Calculated properties

DFT-HSE06 gives Mn substituting for Mg (Mn_Mg) in chalcopyrite magnesium silicon arsenide (1 in 10) a calculated widest gap near the Fermi level of 1.690 eV, a calculated gap between filled and empty levels of 1.690 eV, a net spin moment of the cell of 5 μB and a largest spin moment on one atom of 4.515 μB. In experiments on undoped MgSiAs2 (I-42d), the band gap is 1.83 eV. AM05 gives Ca3N3Nb (space group Cmcm) a calculated widest gap near the Fermi level of 0.509 eV and a calculated gap between filled and empty levels of 0.509 eV. PBE0-1/3 gives glaserite-type K3O8ScV2 a calculated widest gap near the Fermi level of 6.302 eV and a calculated gap between filled and empty levels of 6.302 eV. DD-RSH-CAM predicts that the neutral Te vacancy (V_Te) (site 1 of 4) in MgS2Te2Zn3 (space group P3m1) (48-atom cell) has a calculated widest gap near the Fermi level of 1.274 eV and a calculated gap between filled and empty levels of 1.274 eV. DFT-r2SCAN predicts that Bi substituting for As (Bi_As) in zinc-blende aluminium arsenide (6.25% Bi) has a calculated widest gap near the Fermi level of 1.497 eV and a calculated gap between filled and empty levels of 1.497 eV. As measured, undoped AlAs (zincblende, F-43m) has a band gap of 2.15 eV (298 K). evGW@r²SCAN gives sodium orthotitanate (space group P-1) a calculated widest gap near the Fermi level of 6.135 eV and a calculated gap between filled and empty levels of 6.135 eV. WC predicts that MgZn3Se2Te2 (space group Cm) has a calculated widest gap near the Fermi level of 0.405 eV and a calculated gap between filled and empty levels of 0.405 eV. RS-DDH predicts that Co substituting for In (Co_In) in indium pyrosilicate (space group C2/m) (1 in 6) has a calculated widest gap near the Fermi level of 4.378 eV, a calculated gap between filled and empty levels of 4.378 eV, a net spin moment of the cell of 4 μB and a largest spin moment on one atom of 3.266 μB. TASK predicts that Se substituting for Zn in ZnAl2O4 spinel (space group Fd-3m) (25% Se) has a calculated widest gap near the Fermi level of 2.744 eV and a calculated gap between filled and empty levels of 2.744 eV. DSH predicts that H3Na2Rb (space group Immm) has a calculated widest gap near the Fermi level of 5.560 eV and a calculated gap between filled and empty levels of 5.560 eV. DD-PBE0 gives Cl substituting for Te in CoTeBr (space group Cm) (1 in 12) (remark: doubtful: the run may have ended in a false, metastable or unconverged electronic or spin state) a calculated widest gap near the Fermi level of 0.425 eV and a calculated gap between filled and empty levels of 0.425 eV. DFT-HSE06 predicts that N substituting for O (N_O) (4-fold site) in ordered Zr0.75Ti0.25O2 (space group P-43m) (6.25% N) has a calculated widest gap near the Fermi level of 3.748 eV, a calculated gap between filled and empty levels of 0.000 eV, a net spin moment of the cell of 1 μB and a largest spin moment on one atom of 0.552 μB. DFT-HSE06 predicts that InKP (space group C2/m) has a calculated widest gap near the Fermi level of 1.138 eV and a calculated gap between filled and empty levels of 1.138 eV. DFT-HSE06 predicts that a neutral P vacancy (site 1 of 2) in Al5P3Sb2 (space group Imm2) (50-atom cell) has a calculated widest gap near the Fermi level of 0.826 eV and a calculated gap between filled and empty levels of 0.000 eV. PBEsol+D3(BJ)-ATM gives the neutral Ra vacancy (V_Ra) in H6IrNaRa (space group F-43m) (36-atom cell) a calculated widest gap near the Fermi level of 2.787 eV and a calculated gap between filled and empty levels of 0.000 eV. r²SCAN+D3(BJ)-ATM gives the neutral N vacancy (V_N) (site 4 of 5) in GaInN5Sc3 (space group R3m) (40-atom cell) a calculated widest gap near the Fermi level of 0.327 eV and a calculated gap between filled and empty levels of 0.000 eV.